Computed values

Within PBEsol+DMFT, the (100) surface of LaNiSiN in P4/nmm (7.6 Å film) is found to have a largest screened d-shell local moment in the paramagnetic phase of 0.059 Bohr magnetons, a maximum equal-time d-shell moment of 0.989 Bohr magnetons and a quasiparticle mass enhancement factor m*/mb of 1.102. Within HSE06, GaAlLi2SeTe3 in P1, No. 1 is found to have a computed band gap of 2.73 eV. a Ni3Pd(10-10) slab in R-3m, No. 166 (d_slab = 3.7 Å) was studied in PBEsol+SOC, where its specific surface energy equals 2.26 J/m^2. Within LDA, Ir_{Si} in cubic perovskite strontium metasilicate (1-in-8 replacement) is found to have a net spin magnetisation per cell of 0.999 Bohr magnetons. Within LDA, a neutral Ar interstitial in Rb2TeO4 in I4/mmm (35-atom cell, from the pure elements) (remark: doubtful: it includes the strain energy of another functional's geometry) is found to have a defect formation energy of 2.40 eV. Within PBEsol, Te substituting for Se (site 2 of 2) in La6IrP2Se3 in P-1 (1 in 9) is found to have a mean density of states in a window of roughly ±0.4 eV centred on EF of 0.519 states/eV per atom. Within HSE06+D3(BJ), a 2D sheet of Hf3S2SeTe3 in P31m, No. 157 (3-layer-thick film) (remark: doubtful: this k-mesh is coarse for a metal) is found to have a VBM depth below vacuum of 5.00 eV. Within r2SCAN, Ag5Na7Sb4O16 in P2, No. 3 is found to have a hole conductivity effective mass (directional harmonic mean) of 1.870 m0. Within HSE06, post-perovskite magnesium metagermanate in Cmcm, No. 63 is found to have a computed width of the largest electronic gap close to EF of 4.803 eV and a computed HOMO-LUMO gap of 4.803 eV. Measurements on MgGeO3 (Pbca) find an optical gap of 5.68 eV (polycrystal, 295 K, diffuse reflectance). rock-salt InAs in Fm-3m was studied in LDA, where its mean density of states in a window of roughly ±0.4 eV centred on EF equals 0.542 states/eV per atom. Within r2SCAN+D3(BJ)-ATM+SOC, an InZnSr3(001) slab in Cmcm, No. 63 (d_slab = 5.6 Å) (remark: doubtful: it includes the strain energy of another functional's geometry) is found to have a specific surface energy of 0.58 J/m^2. In_{Tl} in CrTl2AgCl6 in C2/m, No. 12 (1-in-8 replacement) was studied in GAM, where its net spin magnetisation per cell equals 12 Bohr magnetons and its largest on-site spin moment equals 3.135 Bohr magnetons. Ag_{Rh} (site 4 of 5) in Co7Rh5 in P3m1, No. 156 (dopant: Ag, 20%) was studied in optB88-vdW, where its mean density of states in a window of roughly ±0.4 eV centred on EF equals 1.216 states/eV per atom, its spin polarization ratio near the Fermi energy equals -15.90 %, its net spin magnetisation per cell equals 12.75 Bohr magnetons and its largest on-site spin moment equals 1.719 Bohr magnetons. Within PET-MAD-S 1.6 (machine-learned potential), CuAg4La5 in P4/mmm, No. 123 is found to have a lowest ω_opt(Γ) (< 0 if imaginary) of 23.08 1/cm. an AlInS2(010) slab in Ima2, No. 46 (d_slab = 18.0 Å) was studied in LDA (remark: doubtful: it includes the strain energy of another functional's geometry), where its specific surface energy equals 0.48 J/m^2. RuMnYC2 in I-4m2, No. 119 was studied in r2SCAN (remark: doubtful: it relaxed to a cell whose proportions differ from the given one's by over 8%), where its mean density of states in a window of roughly ±0.4 eV centred on EF equals 0.413 states/eV per atom, its spin polarization ratio near the Fermi energy equals -14.59 % and its largest on-site spin moment equals 2.525 Bohr magnetons. a Ti8C2N(001) slab in C2/m, No. 12 (d_slab = 4.5 Å) was studied in r2SCAN, where its mean nearest-neighbor separation equals 2.069 Å, its vertical distance between the film's topmost and bottommost nuclei equals 2.649 Å and its shortest interatomic contact equals 2.031 Å. Within r2SCAN, Co_{Zn} (6-fold site) in Zn3Ti3N in Fd-3m, No. 227 (1-in-12 replacement) is found to have a mean density of states in a window of roughly ±0.4 eV centred on EF of 0.691 states/eV per atom. Within PBEsol, ZnBr2 (zinc bromide) in I-42d, No. 122 is found to have a computed width of the largest electronic gap close to EF of 3.205 eV and a computed HOMO-LUMO gap of 3.205 eV. Ba substituting for Sr in Sr3Rh2Zn in R-3c (1 in 12) was studied in AM05, where its mean density of states in a window of roughly ±0.4 eV centred on EF equals 0.458 states/eV per atom. barite (barium sulfate) was studied in r2SCAN+D3(BJ), where its mean atomic volume equals 14.3 Å³ per atom. Experiment gives it a volume of 14.46 Å³/atom (diffraction). Within PBEsol, Cu2AuPd5 in I4/mmm, No. 139 is found to have a mean density of states in a window of roughly ±0.4 eV centred on EF of 0.892 states/eV per atom. A (001) film of Ba2LaO3 (about 12 Å thick (on the ordered crystal's own axes)) was studied in PBEsol, where its WF equals 2.50 eV. A neutral Zn-on-In antisite in Y2Zn2In in P4/mbm (30-atom cell, from the pure elements) was studied in LDA (remark: doubtful: it includes the strain energy of another functional's geometry), where its defect formation energy equals 1.12 eV. Within HSE06, a Co3Ta(0001) slab in P63/mmc, No. 194 (d_slab = 8.2 Å) is found to have a mean density of states in a window of roughly ±0.2 eV centred on EF of 0.184 states/eV per atom, a spin polarization ratio near the Fermi energy of -23.88 % and a largest on-site spin moment of 1.612 Bohr magnetons. Within PBEsol, Sn substituting for In in InGa2Al5N8 in P3m1 (1 in 4) is found to have a computed width of the largest electronic gap close to EF of 1.487 eV and a computed HOMO-LUMO gap of 0.000 eV. CsBr2 in C2/m was studied in CAM-B3LYP (remark: doubtful: the step to a band edge, which was taken from another method's bands, may not hold here), where its computed band gap equals 5.76 eV. a Co2CsP2(100) slab in I4/mmm, No. 139 (d_slab = 7.3 Å) was studied in MACE-MPA-0 (machine-learned potential), where its specific surface energy equals 0.86 J/m^2. Within PBEsol, Ta_{Cu} in 3R-CuScO2 (1-in-7 replacement) is found to have a ΔE_sub of 0.97 eV. Within HSE06, Sr3NBi in P63/mmc, No. 194 (remark: doubtful: it includes the strain energy of another functional's geometry) is found to have a formation energy from the elements of -0.92 eV/atom. A sheet of ZrP2O6F2 in P-3m1 (2 layers) was studied in r2SCAN, where its computed minimum direct band gap equals 4.914 eV. Within HSEsol, the (010) surface of K2CdSbH in P21/m (4.8 Å film) is found to have an EA of 1.29 eV.